Computed values

Experiment gives CaTiO3 (Pnma) at ambient pressure a band gap of 3.5 eV (approximate value). cubic CaTiO3 (Pm-3m, No. 221) (under 1.5 GPa pressure) was studied in DFT-LDA, where its calculated energy band gap equals 1.83 eV.

Within GGA-PBEsol, PtNiAl2 (P2_1, No. 4) (+1.6% (010) biaxial strain, out-of-plane dimension fixed) is found to have a calculated energy band gap of 0.00 eV.

KCeIrO4 (I4mm, No. 107) was studied in GGA-PBEsol, where its calculated energy band gap equals 0.00 eV.

As measured, GaN (P63mc) has a band gap of 3.51 eV (wurtzite, 2 K). Within HSE06@PBE, wurtzite GaN is found to have a calculated energy band gap of 3.15 eV.

SnGeTe2 (Cm, No. 8) was studied in r2SCAN meta-GGA, where its calculated energy band gap equals 0.57 eV.

Measurements on unstrained PbS0.5Se0.5 (alloy, Fm-3m) find a band gap of 0.33 eV (300 K). Within HSE06 hybrid DFT, Pb2SSe (P2/m, No. 10) (+2% (010) biaxial strain, out-of-plane dimension fixed) is found to have a calculated energy band gap of 0.76 eV.

Within HSE06@PBE, InAl5P6 (Pmm2) is found to have a calculated energy band gap of 2.12 eV.

Within GGA-PBEsol, SnSiO4 (P2, No. 3) is found to have a calculated energy band gap of 2.38 eV.

ScGaN2 (P-4m2, No. 115) (uniaxial strain ε = +3% along [100]) was studied in GW (G0W0@PBEsol), where its calculated energy band gap equals 2.86 eV.

When SnS (Pnma) is measured, the band gap is 1.08 eV (orthorhombic, single crystal, 300 K, indirect, optical absorption). Within HSE06@PBE, SnS (Pnma, No. 62) is found to have a calculated energy band gap of 0.97 eV.

When unstrained SrO (rocksalt, Fm-3m) is measured, the band gap is 6.1 eV (powder, O K-edge XES and XAS). rock salt SrO (uniaxial strain ε = -1% along [001]) was studied in HSE06@PBE, where its calculated energy band gap equals 4.96 eV.

InAl3N4 (Cm, No. 8) (in the GaAl3N4 lattice) was studied in PBE0, where its calculated energy band gap equals 4.98 eV.

Within GGA-PBE, Pb2HfSnO6 (Pmm2, No. 25) (+2% (010) biaxial strain, out-of-plane dimension fixed) is found to have a calculated energy band gap of 2.40 eV.

Within GLLB-SC, CdZnS2 (P-4m2, No. 115) ((110) biaxial strain, ε = +1%) is found to have a calculated energy band gap of 2.53 eV.

Within HSE06@PBE, SrPbF4 (P4/nmm) is found to have a calculated energy band gap of 5.25 eV.

Within rev-vdW-DF2, a 2D sheet of MoSe2 (uniaxial Δa/a0 = +1%, with a the shortest lattice vector) is found to have a calculated energy band gap of 1.43 eV.

Measurements on BaTiO3 (Pm-3m) find a band gap of 3.41 eV (thermal gap from high-temperature equilibrium conductivity (above 600 C), conductivity minimum vs PO2). cubic BaTiO3 (Pm-3m) was studied in GW (G0W0@PBE), where its calculated energy band gap equals 3.18 eV.

Within revPBE, CoNiTi2O6 (R3, No. 146) is found to have a calculated energy band gap of 0.32 eV.

Within SCAN, TaTi2RuO8 (Pmmm, No. 47) is found to have a calculated energy band gap of 0.00 eV.

Zr3GeO8 (C2/m) (on the lattice of Sn3GeO8) was studied in HSE06@PBE, where its calculated energy band gap equals 4.06 eV.

orthorhombic perovskite BaPbO3 was studied in vdW-DF2 (remark: doubtful: the gap is so narrow that the bands may be crossed or inverted), where its calculated energy band gap equals 0.10 eV.

BaSrMo2O6 (P4/mmm, No. 123) was studied in GGA-PBEsol, where its calculated energy band gap equals 0.00 eV.

Al2GaP2As (P3m1, No. 156) (+3% (10-10) biaxial strain, out-of-plane dimension fixed) was studied in GW (G0W0@PBE), where its calculated energy band gap equals 1.50 eV.

Experiment gives unstrained CaS (Fm-3m) a band gap of 4.41 eV. rock salt CaS ((001) biaxial strain, ε = +1.5%) was studied in GW (G0W0@LDA), where its calculated energy band gap equals 4.30 eV.